DFT results

When α-lithium magnesium nitride in F-43m is calculated with B3LYP, the calculated energy band gap is 4.22 eV. Experiment gives LiMgN (alloy, Fm-3m) a band gap of 3.2 eV (photoacoustic spectroscopy).

When Sn2GeSi in P-4m2 (+3.6% biaxial strain in the (001) plane, other dimensions held) is calculated with r2SCAN, the average nearest-neighbor distance is 2.684 Å, the d_min(Si–first shell) is 2.677 Å and the d_max from Si to its first coordination shell is 2.677 Å.

We ran WC on zinc-blende AlP in F-43m and found that its calculated energy band gap is 1.50 eV. As measured, it has a band gap of 2.52 eV.

We ran AM05 on body-centered cubic vanadium metal and found that its cell volume per atom is 13.1 Å3/atom. As measured, it has a volume of 13.72 Å³/atom (diffraction).

We ran PBEsol on beta-trilithium antimonide ([001]–[110] shear strain: +3.6%) (remark: without LO-TO splitting) and found that its ω_max(Γ) is 368 cm^-1.

When Cd2HgS3 in I-4m2 is calculated with HSE06@PBE, the calculated energy band gap is 1.43 eV.

We ran PBEsol on layered LiCoO2 in R-3m (-0.75% biaxial strain in the (0001) plane) and found that its cell volume per atom is 7.8 Å3/atom. When unstrained LiCoO2 (R-3m) is measured, the volume is 8.04 Å³/atom (298 K, diffraction).

When zinc-blende ZnO is calculated with LDA, the reciprocal of the direction-averaged inverse hole effective mass is 0.397 mₑ. When ZnO (P63mc) is measured, the hole mass is 0.59 m_e (overall value).

We ran HSEsol on MgPb2S2Se in I4/mmm and found that its calculated energy band gap is 1.54 eV.

When cubic zinc monosulfide (-1.5% equibiaxial strain in (001)) is calculated with LDA (remark: doubtful), the average in-plane stress (σ_xx + σ_yy)/2 (tensile > 0) is -1.705 GPa.

We ran GW (G₀W₀@PBE) on BaAlSiH in P3m1 ([0001] axis strained by -2.4%, remaining dimensions unchanged) and found that its calculated energy band gap is 1.00 eV.

We ran PBE0 on 3C-carborundum in F-43m ([110] axis strained by -2.4%, remaining dimensions unchanged) and found that its calculated energy band gap is 2.96 eV. Measurements on unstrained SiC (β (cubic, 3C), F-43m) find a band gap of 2.3 eV.